Simulation summary

At the r²SCAN level, Au2SnTm2 [P42/mnm, No. 136] shows an atomic volume of 22.3 Å³ per atom.
According to r²SCAN, K2LiO4Re [I-4, No. 82] has an atomic volume of 15.6 Å³ per atom.
At the r²SCAN level, Cl2F4TcTl2 [C2/m, No. 12] shows an atomic volume of 20.6 Å³ per atom.
At the r²SCAN level, Sc4CoRu2Sn [R-3m] shows an atomic volume of 17.6 Å³ per atom.
At the r2SCAN+rVV10 level, C6H18AsO6P3S6 [P-1, No. 2] shows an atomic volume of 12.4 Å³ per atom. Experiment gives it a volume of 13.52 Å³/atom (296 K, diffraction).
According to r²SCAN, Sc2O [P-3m1] has an atomic volume of 15.4 Å³ per atom.
According to r²SCAN, F8HgLi2Mg [Cmmm, No. 65] has an atomic volume of 11.5 Å³ per atom.
At the r²SCAN level, AsO5ScSr [C2/c, No. 15] shows an atomic volume of 13.7 Å³ per atom.
At the r²SCAN level, Ba2O6RuZn [Fm-3m, No. 225] shows an atomic volume of 13.1 Å³ per atom.
At the r2SCAN+rVV10 level, Cl2Ge3S2 [C2/m, No. 12] shows an atomic volume of 22.8 Å³ per atom.
At the r2SCAN+rVV10 level, C14H11NO2 [P-1] shows an atomic volume of 9.3 Å³ per atom.
According to r²SCAN, F9Ga2Rb3 [P63/mmc, No. 194] has an atomic volume of 17.0 Å³ per atom.